Q: What does SOGGA give for Rb₂CaMgAs₂ (P4̄m2, #115)?
A: The me* is 0.15 m_0.

Task: estimate the optB88-vdW result for ordered Ge₀.₅Si₀.₅S₂ (I4̄, #82) (remark: doubtful: it relaxed to a cell whose proportions differ from the given one's by over 8%).
Answer: formation enthalpy -0.64 eV per atom

Q: What does hybrid DFT (HSE06) give for ordered Ga₀.₆Al₀.₄As₀.₈Sb₀.₂ (Imm2, #44)?
A: The average volume per atom is 24.1 Å³/atom.

Q: What does SevenNet-0 (machine-learned potential) give for ordered LaNi₄Si₀.₅Ge₀.₅ (Immm, #71)?
A: The lowest zone-center optical phonon frequency (negative if imaginary) is 48.51 cm-1.

Task: estimate the B3LYP result for Ruddlesden-Popper Ba₂ZrO₄ (I4/mmm, #139) (at 9 GPa).
Answer: theoretical Eg 5.03 eV

Task: estimate the hybrid DFT (HSE06) result for Ta₃Cu₂ (I4/mmm, #139) (remark: without LO-TO splitting).
Answer: highest optical phonon frequency at Γ 198 cm-1

Q: What does DFT-PBEsol give for ordered Mg₀.₇₅Zn₀.₂₅O (C2/m, #12) (-1.5% biaxial strain in the (100) plane)?
A: The elastic strain energy is 5.467 meV per atom and the mean in-plane stress σ∥ (positive = tensile) is -6.062 GPa.

Q: What does DFT (r2SCAN) give for LuCuSi (P6₃mc, #186) (+2% biaxial strain in the (0001) plane)?
A: The lattice parameter a is 4.193 Å, the cell parameter along the c axis is 6.832 Å, the density is 8.514 g cm⁻³, the mean nearest-neighbour (NN) spacing is 2.579 Å, the shortest bond length from Si to its first coordination sphere is 2.467 Å and the d_max from Si to its first coordination shell is 2.467 Å.

Q: What does hybrid DFT (HSE06) give for Sc₂CaSnO₆ (R3, #146)?
A: The theoretical Eg is 5.34 eV.

Q: What does DFT (r2SCAN) give for In₂PBi (R3m, #160) (on the lattice of In2PSb)?
A: The lowest zone-center optical phonon frequency (negative if imaginary) is 15.61 cm-1.

Q: What does hybrid DFT (HSE06) give for Mo2S3Se (Imm2)?
A: The mean density of states in a window of roughly ±0.4 eV centred on EF is 0.298 states/eV per atom.

Task: estimate the MS1 result for YVB₄ (P6/mmm, #191).
Answer: average volume per atom 9.7 Å³/atom

Q: What does optB88-vdW give for dicalcium cuprate (Immm, #71) (-3% uniaxial strain along [100]) (remark: without LO-TO splitting)?
A: The highest optical phonon frequency at Γ is 619 cm-1.
Measurements on unstrained Ca2CuO3 (Immm) find a highest zone-centre phonon of 670 cm⁻¹ (powder, FTIR transmission).

Task: estimate the DFT (r2SCAN) result for CsGaAsH (P3m1, #156) (remark: doubtful).
Answer: static dielectric constant ε0 11.0

Q: What does DFT (LDA) give for LuTlSe₂ (R3̄m, #166)?
A: The average volume per atom is 25.7 Å³/atom.

Q: What does DFT-PBEsol give for MoMn₂Pt (C2/m, #12)?
A: The lattice parameter a is 5.365 Å, the lattice constant b is 5.365 Å, the cell parameter along the c axis is 3.577 Å, the density is 12.93 g cm⁻³, the mean nearest-neighbour (NN) spacing is 2.606 Å and the average nearest-neighbor distance around Mo (CN = 12) is 2.632 Å.